KNa₂BO₃ (#59) by r²SCAN → lattice constant a 5.581 angstrom, unit-cell edge length b 5.983 angstrom, lattice constant c 5.550 angstrom; vs experimental value: a = 5.602, b = 6.039, c = 5.568 Å (diffraction, on the paper's own axes)
RhAsP (#1), neutral P-site vacancy (V_P) (site 2 of 2), 36-atom cell, μi = μi(pure element) by HSE (remark: doubtful: it includes the strain energy of another functional's geometry) → E_form 3.50 eV
Mg₅Sc₄ (#139), neutral Mg-site vacancy (V_Mg) (next to 8 Mg and 4 Sc), Sc-rich case, periodic cell with 27 atoms by HSE (remark: doubtful: it includes the strain energy of another functional's geometry) → E_form 0.86 eV
(1 0 0) Sc₂Mn₂CSi₂ surface (#139), d_slab = 3.8 Å by GGA-PBEsol → surface formation energy 1.95 J/m²
ZrGaAl (#62) by HSE → D(E) averaged from about 0.4 eV below to about 0.4 eV above EF 0.217 states/eV per atom
(1 1 0) Sr₂MgZn surface (#123), d_slab = 8.2 Å by PET-OMat-S (machine-learned potential) → surface formation energy 0.43 J/m²
Ga₅Al₂As₅Sb₂ (#1), neutral Al antisite on the As site (Al_As) (site 3 of 5), 28-atom cell, μi = μi(pure element) by r²SCAN (remark: doubtful) → E_form 3.06 eV
Zr2VPt (P4/mmm) by r²SCAN → lattice constant a 3.326 angstrom, lattice constant c 6.575 angstrom
HgZnSeTe (Pm), neutral Te vacancy (next to 2 Hg and 2 Zn), 24-atom cell, from the pure elements by LDA (remark: doubtful: it includes the strain energy of another functional's geometry) → E_form 3.28 eV
PtNiS₄ (#10), 2D sheet, 1L nanosheet by HSE06+D3(BJ) → calculated bandgap 1.30 eV
VFe₂Pd₆ (#69) by r²SCAN (remark: doubtful) → volume per atom 14.3 A^3/atom
(1 0 0) SrAu₅Ga surface (#119), d_slab = 7.1 Å by GGA-PBEsol → calculated bandgap 0.00 eV
TiNbWAl (F-43m), neutral W-on-Nb antisite, 32-atom cell, from the pure elements by HSE (remark: doubtful: it includes the strain energy of another functional's geometry) → E_form 0.66 eV
Y2FeAl4Ga2 (I4/mmm) by MACE-MPA-0 (machine-learned potential) → compression modulus 80 GPa
(1 0 0) TaPt₂Ni surface (#59), d_slab = 8.8 Å by r²SCAN → D(E) averaged from about 0.2 eV below to about 0.2 eV above EF 0.595 states/eV per atom
Co₃CuAl₄ (#123), Cd atom occupying an Al lattice site (Cd_Al) (13-fold site), 1 in every 16 substituted by MACE-MPA-0 (machine-learned potential) → ΔE_sub 1.64 eV
Ta₈VMo (#8) by MACE-MPA-0 (machine-learned potential) → compression modulus 207 GPa
Pd₆Sb₂P (#189) by r2SCAN+SOC (remark: doubtful: it includes the strain energy of another functional's geometry) → heat of formation -0.41 eV/atom
Mg4Zr3TiO12 (P-1) by LDA (remark: doubtful: it includes the strain energy of another functional's geometry) → heat of formation -3.40 eV/atom
Sc5Bi3O4S8 (Imm2) by SevenNet-l3i5+D3(BJ) (machine-learned potential) → heat of formation -1.80 eV/atom
ScRhCoSi₂ (#119), neutral Rh antisite on the Co site (Rh_Co), 25-atom cell, μi = μi(pure element) by GGA-PBEsol → E_form -0.56 eV
SrPdCuGe2 (I-4m2), (100) surface, 8.6 Å film by LDA (remark: doubtful: it includes the strain energy of another functional's geometry) → surface formation energy 1.16 J/m²
Ti₅MoN₆ (#139) by GGA-PBEsol → heat of formation -0.77 eV/atom
(101̄1) MgNi₆Ge₆ surface (#191), d_slab = 7.6 Å by HISS → calculated bandgap 0.00 eV
Ag₅SnSe₆ (#12), neutral Se antisite on the Ag site (Se_Ag) (site 2 of 3), 36-atom cell, μi = μi(pure element) by r²SCAN → E_form 0.61 eV
YSi (#63) by HSE → D(E) averaged from about 0.4 eV below to about 0.4 eV above EF 0.491 states/eV per atom, arithmetic mean of the Voigt and Reuss shear moduli 68.47 GPa, isotropic Young's modulus in the Voigt–Reuss–Hill (VRH) scheme 164.1 GPa, Poisson's ratio (Voigt–Reuss–Hill average) 0.198, polycrystalline P-wave velocity 6.365 km/s, transverse elastic wave velocity in the polycrystal 3.905 km/s
SnSeO₅ (#15) by HSE → volume per atom 14.5 A^3/atom
LiGaI₄ (#82), Al atom occupying a Ga lattice site (Al_Ga), 1 in every 5 substituted by r²SCAN → calculated maximum gap around the Fermi energy 3.137 eV, calculated HOMO-LUMO gap 3.137 eV
YGaAl₆N₈ (#111), Ba atom occupying an Y lattice site (Ba_Y), 1 in every 4 substituted by GGA-PBEsol → net spin magnetisation per cell 1 μB, largest local magnetic moment (spin contribution) 0.142 μB
L12 Ni₃Fe (#221), Re atom occupying a Ni lattice site (Re_Ni), 1 in every 24 substituted by r²SCAN → lattice constant a 3.528 angstrom, average of the 12 shortest interatomic distances from the doping site 2.526 angstrom, ΔV_atom/V_atom 1.219 %
Li2CaAg2As2 (R-3m), (10-11) surface, 7.5 Å film by HISS → calculated lowest direct bandgap 0.990 eV
Zr₅Pt₃ (#115) by HSE (remark: doubtful: it includes the strain energy of another functional's geometry) → heat of formation -0.84 eV/atom